Computed values

With HSE06+D3, we obtain for H8TiN2F6 [P-3m1] (pressure: 1 GPa) a calculated bandgap energy of 7.21 eV. With HSE06 hybrid DFT, we obtain for PdAuCu2In8 [I4/mmm] a calculated bandgap energy of 0.00 eV. Calculations on Zr2PbP [P63/mmc] (-1% (10-10) biaxial strain) with vdW-DF3-opt2 yield a calculated bandgap energy of 0.00 eV. With HISS, we obtain for Pt2RuAl4 [R3m] (on the lattice of Ni2RuAl4) a calculated bandgap energy of 0.00 eV. Calculations on Ga2TeSe [P3m1] (P3m1 ordering, 0% unlike pairs) with r²SCANh yield a calculated bandgap energy of 1.41 eV. Measurements on GaTe0.5Se0.5 (alloy, monoclinic, C2/m) find a band gap of 1.8 eV (nanostructure, photoluminescence). Calculations on NbMn2Te6 [C2/m] ((010)-plane biaxial strain: +1.6%, cell clamped out of plane) with HSE06 hybrid DFT yield a calculated bandgap energy of 0.00 eV. With HSE06 hybrid DFT, we obtain for CsRbOsO4 [I-4] (I-4 order with 100% unlike pairs) a calculated bandgap energy of 2.53 eV. Calculations on KScIn2Br6 [R3] (R3 ordering, 100% unlike pairs) with DFT (PBEsol) yield a calculated bandgap energy of 2.28 eV.